Simulation summary

cubic perovskite barium titanate by r2SCAN+D3 → elastic stiffness constant C33 326 GPa, elastic stiffness constant C44 135 GPa, elastic stiffness constant C66 135 GPa; vs measured: C44 = 108 GPa (cubic, single crystal, paraelectric phase)
monticellite (CaMgSiO4) in Pnma by optB86b-vdW → elastic stiffness constant C33 222 GPa, elastic stiffness constant C44 61.0 GPa, elastic stiffness constant C66 49.4 GPa
NaVSi2O6 in C2/c by r2SCAN+D4 → elastic stiffness constant C33 290 GPa, elastic stiffness constant C44 69.0 GPa, elastic stiffness constant C66 101 GPa
body-centered tetragonal indium by optB86b-vdW → elastic stiffness constant C33 45.8 GPa, elastic stiffness constant C44 5.2 GPa, elastic stiffness constant C66 5.2 GPa; vs measured: C33 = 45.2 GPa (body-centered tetragonal, single crystal, 298 K, adiabatic), C44 = 6.51 GPa (tetragonal, single crystal), C66 = 12.2 GPa (single crystal, 293 K)
alpha-strontium phosphate by r2SCAN+D4 → elastic stiffness constant C33 211 GPa, elastic stiffness constant C44 49.9 GPa, elastic stiffness constant C66 48.8 GPa
Zr3Al in Pm-3m by r2SCAN+D3 → elastic stiffness constant C33 158 GPa, elastic stiffness constant C44 82.8 GPa, elastic stiffness constant C66 82.8 GPa
andradite garnet Ca3Fe2Si3O12 by DFT (PBE) → elastic stiffness constant C33 241 GPa, elastic stiffness constant C44 71.4 GPa, elastic stiffness constant C66 71.4 GPa; vs measured: C44 = 85 GPa (andradite, garnet, single crystal, 298 K, 96 mol% andradite)
iridium triarsenide in Im-3 by AM05 → elastic stiffness constant C33 277 GPa, elastic stiffness constant C44 85.7 GPa, elastic stiffness constant C66 85.7 GPa
α-magnesium bismuthide by r2SCANh → elastic stiffness constant C33 79.4 GPa, elastic stiffness constant C44 13.9 GPa, elastic stiffness constant C66 18.2 GPa
antiferroelectric orthorhombic lead hafnate by HSE06+D3 → elastic stiffness constant C33 273 GPa, elastic stiffness constant C44 80.1 GPa, elastic stiffness constant C66 91.7 GPa
bismuth copper oxyselenide in P4/nmm by vdW-DF-cx → elastic stiffness constant C33 99.0 GPa, elastic stiffness constant C44 34.0 GPa, elastic stiffness constant C66 45.9 GPa
K2Zn(CN)4 in Fd-3m by vdW-DF-cx → elastic stiffness constant C33 24.1 GPa, elastic stiffness constant C44 3.4 GPa, elastic stiffness constant C66 3.4 GPa
CoS2 in Pa-3 by r2SCAN meta-GGA → elastic stiffness constant C33 182 GPa
rock-salt CsF in Fm-3m by MS2 → elastic stiffness constant C33 46.5 GPa, elastic stiffness constant C44 7.7 GPa, elastic stiffness constant C66 7.7 GPa; vs measured: C44 = 7.03 GPa (NaCl structure)
spinel iron chromite by DFT (PBEsol) → elastic stiffness constant C33 261 GPa, elastic stiffness constant C44 68.1 GPa, elastic stiffness constant C66 68.1 GPa; vs measured: C44 = 116.7 GPa (chromite, single crystal, 298 K)
TmZn in Pm-3m by HSE06 hybrid DFT → elastic stiffness constant C33 102 GPa, elastic stiffness constant C44 57.6 GPa, elastic stiffness constant C66 57.6 GPa; vs measured: C44 = 52.2 GPa (300 K)